Computed values

NiSO₄ in P2₁/m, No. 11 / r²SCAN+U+rVV10 / phonon cutoff frequency: 1244 cm-1 / maximum longitudinal phonon frequency at the Gamma point: 1244 cm-1 / average phonon wavenumber: 498 cm-1 / equivalent Debye temperature for the first phonon frequency moment: 955 K / widest gap in the phonon density of states: 251 cm-1 / zero-point vibrational energy: 92.6 meV atom⁻¹
Pb₃O(BO₃)F in Pbcm, No. 57 / r²SCAN+rVV10 / phonon cutoff frequency: 1284 cm-1 / maximum longitudinal phonon frequency at the Gamma point: 1284 cm-1 / average phonon wavenumber: 332 cm-1 / equivalent Debye temperature for the first phonon frequency moment: 637 K / widest gap in the phonon density of states: 288 cm-1 / zero-point vibrational energy: 61.8 meV atom⁻¹
Nb(S2)(P2S6) in Cmce / r²SCAN+rVV10 / phonon cutoff frequency: 639 cm-1 / average phonon wavenumber: 283 cm-1 / equivalent Debye temperature for the first phonon frequency moment: 543 K / widest gap in the phonon density of states: 106 cm-1 / zero-point vibrational energy: 52.7 meV atom⁻¹ / specific isochoric heat capacity c_v at T = 298 K: 0.555 J/(g K)
Zr₂RuPdBi₂ in I4̄2d, No. 122 / r2SCAN / phonon cutoff frequency: 232 cm-1 / maximum longitudinal phonon frequency at the Gamma point: 231 cm-1 / average phonon wavenumber: 142 cm-1 / equivalent Debye temperature for the first phonon frequency moment: 273 K / widest gap in the phonon density of states: 17 cm-1 / zero-point vibrational energy: 26.4 meV atom⁻¹
Pb₄Zr₃TiO₁₂ in P1, No. 1 / r2SCAN / phonon cutoff frequency: 800 cm-1 / average phonon wavenumber: 282 cm-1 / equivalent Debye temperature for the first phonon frequency moment: 541 K / widest gap in the phonon density of states: 93 cm-1 / zero-point vibrational energy: 52.4 meV atom⁻¹ / specific isochoric heat capacity c_v at T = 298 K: 0.308 J/(g K)
Gd₂Zr₂O₇ in Fd3̄m, No. 227 / r2SCAN / phonon cutoff frequency: 779 cm-1 / average phonon wavenumber: 317 cm-1 / equivalent Debye temperature for the first phonon frequency moment: 608 K / widest gap in the phonon density of states: 59 cm-1 / zero-point vibrational energy: 58.9 meV atom⁻¹ / specific isochoric heat capacity c_v at T = 298 K: 0.361 J/(g K) [lab value: Debye temperature = 513.3 K (from elastic constants, ultrasonic pulse-echo)]
CrAsTe in Pca2₁, No. 29 / r2SCAN / phonon cutoff frequency: 257 cm-1 / average phonon wavenumber: 167 cm-1 / equivalent Debye temperature for the first phonon frequency moment: 321 K / widest gap in the phonon density of states: 50 cm-1 / zero-point vibrational energy: 31.1 meV atom⁻¹ / specific isochoric heat capacity c_v at T = 298 K: 0.277 J/(g K)
HfMoSi in Pnma, No. 62 / r2SCAN / phonon cutoff frequency: 417 cm-1 / average phonon wavenumber: 229 cm-1 / equivalent Debye temperature for the first phonon frequency moment: 439 K / widest gap in the phonon density of states: 102 cm-1 / zero-point vibrational energy: 42.5 meV atom⁻¹ / specific isochoric heat capacity c_v at T = 298 K: 0.220 J/(g K)